Calculated properties

A (001)-oriented surface of rutile-type silicon dioxide (6.7 Å thick layer) was studied in PBE, where its theoretical band-gap energy equals 2.34 eV. Measurements on bulk SiO2 (P42/mnm) find an optical gap of 8.75 eV (single crystal, 290 K, optical absorption threshold).